bismuth oxyselenide (I4/mmm) / r²SCAN / hole mass (in the ab plane) 0.43 m_e / hole mass (along c) 31 m_e [experiment: hole mass 0.3 m_e (single crystal, transverse, ARPES)]
Li3Sc2PuTe6 (C2/m) / r2SCAN+rVV10 / hole mass (along b) 0.27 m_e / hole mass (at 10° from a) 0.61 m_e / hole mass (at 10° from the normal to the ab plane) 3.0 m_e
Rb3Tm2SbTe6 (C2/m) / r2SCAN+rVV10 / hole mass (along a) 0.75 m_e / hole mass (along b) 0.76 m_e / hole mass (normal to the ab plane) 14 m_e
PbBi2Fe2TiO9 (Cmm2) / r2SCAN+U / hole mass (along a) 0.59 m_e / hole mass (along b) 0.68 m_e / hole mass (along c) 2.5 m_e
LiPb2B5O10 (P2_1/m) / r²SCAN / hole mass (at 11° from a) 1.5 m_e / hole mass (along b) 2.9 m_e / hole mass (at 11° from the normal to the ab plane) 4.5 m_e
Sr6GaN5 (P6_3/mcm) / r²SCAN / hole mass (in the ab plane) 2.6 m_e / hole mass (along c) 3.4 m_e
ZnSb2 (P21/c) / r2SCAN+rVV10 / hole mass (along c) 0.10 m_e / hole mass (normal to the bc plane) 0.48 m_e / hole mass (along b) 3.5 m_e
Ce2CuScS5 (Cmc21) / r²SCAN / hole mass (along a) 5.7 m_e / hole mass (along b) 30 m_e / hole mass (along c) 41 m_e
BiZnF5 (P21/c) / r²SCAN / hole mass (at 10° from a) 2.4 m_e / hole mass (along b) 4.4 m_e / hole mass (at 10° from the normal to the ab plane) 19 m_e
Cs2LiBaBr5 (Cmc2_1) / r2SCAN+rVV10 / hole mass (along a) 8.8 m_e / hole mass (along c) 12 m_e / hole mass (along b) 24 m_e
Ba9La3Mg5Nb7O36 (Pmm2) / r²SCAN / hole mass (along c) 2.0 m_e / hole mass (along a) 7.0 m_e / hole mass (along b) 37 m_e
SrIn2Se2S2 (Cccm) / r2SCAN+rVV10 / hole mass (along c) 0.49 m_e / hole mass (along b) 1.6 m_e / hole mass (along a) 1.8 m_e